First-principles data

Crystal & Symmetry & System & Method & Remark & Result & measured \\
\hline
rhombohedral ordered InSbS₁.₅Se₁.₅ & R3m & -1% isotropic strain within the (0001) plane & PET-OMat-S+D3(BJ) (machine-learned potential) & - & wavenumber of the lowest-lying optical phonon at the Brillouin zone centre (negative if imaginary) 23.09 1/cm & - \\
trigonal Pt₂ZnGa₂ & P3̄m1 & - & HSE12s & - & wavenumber of the lowest-lying optical phonon at the Brillouin zone centre (negative if imaginary) 92.44 1/cm & - \\
monoclinic LaYMo₂N₆ & Pm & - & DFT (PBEsol) & - & wavenumber of the lowest-lying optical phonon at the Brillouin zone centre (negative if imaginary) 49.36 1/cm & - \\
La6P2Se3S & C2 & - & PET-OMat-S (machine-learned potential) & - & wavenumber of the lowest-lying optical phonon at the Brillouin zone centre (negative if imaginary) 76.35 1/cm & - \\
AgCuIn2S4 & I-4 & - & r2SCAN meta-GGA & - & wavenumber of the lowest-lying optical phonon at the Brillouin zone centre (negative if imaginary) 47.64 1/cm; isotropic average of the lattice thermal conductivity tensor at 300 K 2.715 W/(m K); κ_ph ∥ c at 300 K 2.681 W/(m K); mean phonon thermal conductivity κ_ph at 300 K, excluding phonon-isotope scattering 2.723 W/(m K) & - \\
γ-indium(II) selenide & R3m & - & rev-vdW-DF2 & - & wavenumber of the lowest-lying optical phonon at the Brillouin zone centre (negative if imaginary) 37.91 1/cm; isotropic average of the lattice thermal conductivity tensor at 300 K 6.854 W/(m K); lattice thermal conductivity κ_⊥ (normal to c) at 300 K 9.543 W/(m K); κ_ph ∥ c at 300 K 1.475 W/(m K); mean phonon thermal conductivity κ_ph at 300 K, excluding phonon-isotope scattering 6.978 W/(m K) & thermal conductivity 1.74 W/(m K) (γ, along c), thermal conductivity 8.5 W/(m K) (in the basal plane, 295 K, beam-offset time-domain thermoreflectance) \\
orthorhombic ordered Cd₀.₂₅Hg₀.₇₅S₀.₅Te₀.₅ & Amm2 & - & PET-OMAD-S (machine-learned potential) & - & wavenumber of the lowest-lying optical phonon at the Brillouin zone centre (negative if imaginary) 14.16 1/cm & - \\
B1 cadmium monosulfide & - & ε_[001] = +4.5%, uniaxial & DFT (PBEsol) & - & wavenumber of the lowest-lying optical phonon at the Brillouin zone centre (negative if imaginary) -37.10 1/cm & - \\
cubic Rb₂AgInF₆ & Fm3̄m & - & PET-OMAD-S (machine-learned potential) & - & wavenumber of the lowest-lying optical phonon at the Brillouin zone centre (negative if imaginary) -67.68 1/cm & - \\
cubic CuZnGe & F4̄3m & using the AuZnGe cell parameters & SevenNet-l3i5 (machine-learned potential) & - & wavenumber of the lowest-lying optical phonon at the Brillouin zone centre (negative if imaginary) 83.27 1/cm & - \\
tetragonal Ca₂InO₃F & P4/nmm & - & HISS & - & wavenumber of the lowest-lying optical phonon at the Brillouin zone centre (negative if imaginary) -156.1 1/cm & - \\
Rb2AsF5 & I4mm & - & DFT (PBEsol) & - & wavenumber of the lowest-lying optical phonon at the Brillouin zone centre (negative if imaginary) 58.36 1/cm; average high-frequency dielectric constant 2.196; polarization-averaged long-wavelength refractive index 1.482; refractive index difference n_e − n_o -0.050 & - \\
orthorhombic Rb₂AuBi & Cmcm & - & HSE06 hybrid DFT & - & wavenumber of the lowest-lying optical phonon at the Brillouin zone centre (negative if imaginary) 26.71 1/cm & - \\
tetragonal TaCu₅Al₄ & P4/mmm & using the TaRu₅Al₄ cell parameters & PET-OMat-S (machine-learned potential) & - & wavenumber of the lowest-lying optical phonon at the Brillouin zone centre (negative if imaginary) 61.87 1/cm & - \\
monoclinic VPt₂Se₄Te₂ & C2/m & - & rVV10 & - & wavenumber of the lowest-lying optical phonon at the Brillouin zone centre (negative if imaginary) -70.12 1/cm & - \\
trigonal Sn₃S₂Se₄ & P3̄m1 & +1.5% isotropic strain within the (0001) plane & PET-OMAD-S+D3(BJ) (machine-learned potential) & doubtful: it relaxed to a cell whose proportions differ from the given one's by over 8% & wavenumber of the lowest-lying optical phonon at the Brillouin zone centre (negative if imaginary) 34.76 1/cm & - \\
orthorhombic monobromosilane & Cmc2₁ & - & DFT-LDA & - & wavenumber of the lowest-lying optical phonon at the Brillouin zone centre (negative if imaginary) 48.95 1/cm & - \\
hexagonal Zr₂S & P6₃/mmc & ε_[0001] = +0.75%, uniaxial & GFN1-xTB (tight binding) & - & wavenumber of the lowest-lying optical phonon at the Brillouin zone centre (negative if imaginary) 40.55 1/cm & - \\
rhombohedral GaGeAs & R3̄m & using the GaGeSb cell parameters & DFT (PBEsol) & - & wavenumber of the lowest-lying optical phonon at the Brillouin zone centre (negative if imaginary) 52.77 1/cm & - \\
tetragonal Sr₂CuO₄ & I4/mmm & under 4 GPa pressure & DFT (PBEsol) & - & wavenumber of the lowest-lying optical phonon at the Brillouin zone centre (negative if imaginary) 129.2 1/cm & - \\
tetragonal Ba₃Sc₂Cu₂O₅S₂ & I4/mmm & - & r2SCAN meta-GGA & - & wavenumber of the lowest-lying optical phonon at the Brillouin zone centre (negative if imaginary) 43.62 1/cm & - \\
orthorhombic KHg₂InSe₄ & I222 & under +4.5% shear between [100] and [010] & DFT (PBEsol) & - & wavenumber of the lowest-lying optical phonon at the Brillouin zone centre (negative if imaginary) 32.61 1/cm; average high-frequency dielectric constant 7.027; polarization-averaged long-wavelength refractive index 2.651 & - \\
Hf2SnS2Se4 & P3m1 & -3% biaxial strain in the (0001) plane & rVV10 & - & wavenumber of the lowest-lying optical phonon at the Brillouin zone centre (negative if imaginary) 17.67 1/cm & - \\
FeSi-type RuSi & P213 & -3% biaxial strain in the (111) plane & GAM & - & wavenumber of the lowest-lying optical phonon at the Brillouin zone centre (negative if imaginary) 186.4 1/cm & - \\
orthorhombic LiInSSe & I2₁2₁2₁ & - & SevenNet-0 (machine-learned potential) & - & wavenumber of the lowest-lying optical phonon at the Brillouin zone centre (negative if imaginary) 73.66 1/cm & - \\
monoclinic ordered Zr₀.₅Ti₀.₅S₂ & P2/m & - & HSE06+D3(BJ) & - & wavenumber of the lowest-lying optical phonon at the Brillouin zone centre (negative if imaginary) 91.33 1/cm & - \\
hexagonal NaBC & P6̄m2 & - & PET-OMAD-S (machine-learned potential) & - & wavenumber of the lowest-lying optical phonon at the Brillouin zone centre (negative if imaginary) 179.8 1/cm & - \\
NbVPd2 & P4/mmm & - & r2SCAN meta-GGA & - & wavenumber of the lowest-lying optical phonon at the Brillouin zone centre (negative if imaginary) 111.8 1/cm & - \\
Cs2Rb2OAt2 & I4/mmm & - & HSE06 hybrid DFT & - & wavenumber of the lowest-lying optical phonon at the Brillouin zone centre (negative if imaginary) 27.26 1/cm & - \\
trigonal GaAl₂BAs₄ & P3m1 & - & r2SCAN meta-GGA & - & wavenumber of the lowest-lying optical phonon at the Brillouin zone centre (negative if imaginary) 57.79 1/cm & - \\
Zn8PdPt & P4/m & - & DFT (PBEsol) & - & wavenumber of the lowest-lying optical phonon at the Brillouin zone centre (negative if imaginary) 88.84 1/cm & - \\
tetragonal NaAgAl₂S₄ & I4̄ & +1% isotropic strain within the (001) plane & DFT (PBEsol) & - & wavenumber of the lowest-lying optical phonon at the Brillouin zone centre (negative if imaginary) 56.78 1/cm & - \\